Calculated properties

almandine (Fe3Al2Si3O12)
functional: r2SCANh
lattice parameter a: 11.492 Å
observed: a = 11.526 Å (almandine)

K2Mn(SO4)2·2H2O (P-1)
functional: rVV10
average volume per atom: 11.8 Å^3/atom
observed: volume 11.94 Å³/atom (diffraction)

cubic Laves phase ZrFe2
functional: LDA
isotropic modulus of rigidity: 71.2 GPa
Young's modulus (isotropic average): 192 GPa
orientation-averaged Poisson's ratio: 0.345
single-crystal elastic constant C11: 276 GPa
single-crystal elastic constant C12: 172 GPa
single-crystal elastic constant C13: 172 GPa
observed: shear modulus 75.6 GPa (C15 Laves, polycrystal, corrected for porosity, ultrasonic pulse-echo), Young's modulus 186 GPa (polycrystal, sound velocities), Poisson's ratio 0.26 (polycrystal, derived from the sound-velocity E and G of Okada et al.)

stannite copper zinc germanium selenide
functional: HSEsol
average volume per atom: 21.3 Å^3/atom
observed: volume 21.73 Å³/atom (diffraction)

CdI2-type magnesium iodide, structure relaxed with r2SCAN+rVV10
functional: RPA
crystal cohesive energy: 2.54 eV atom⁻¹
observed: cohesive energy 2.52 eV per atom (heats of formation)

Cs3Nb2AsSe11 (Cc, #9)
functional: revPBE
average volume per atom: 38.4 Å^3/atom
observed: volume 31.08 Å³/atom (diffraction)

rock-salt sodium iodide
functional: r2SCANh
lattice parameter a: 6.461 Å
observed: a = 6.473 Å

CsNbB2O6 (Pmn21, #31)
functional: BEEF-vdW
average volume per atom: 15.5 Å^3/atom
observed: volume 14.58 Å³/atom (diffraction)

L21 Ni2ZrSn
functional: revPBE+D3
longitudinal elastic wave velocity: 5.13 km/s
speed of sound (shear): 2.51 km/s
Debye characteristic temperature: 335 K
observed: Debye temperature 318 K (Heusler)

orthorhombic perovskite SZO (Pnma, #62)
functional: PBE+D3
lattice parameter a: 5.840 Å
unit-cell edge length b: 8.203 Å
c lattice constant: 5.787 Å
observed: a = 4.088 Å (on the paper's own axes)

α-magnesium bismuthide (P-3m1, #164)
functional: B3LYP
average volume per atom: 28.9 Å^3/atom

chalcopyrite cadmium germanium arsenide
functional: BEEF-vdW
longitudinal elastic wave velocity: 4.01 km/s
speed of sound (shear): 2.23 km/s
Debye characteristic temperature: 245 K
observed: longitudinal speed of sound 3.78 km/s, Debye temperature 257 K (chalcopyrite, 4.2 K, from elastic constants)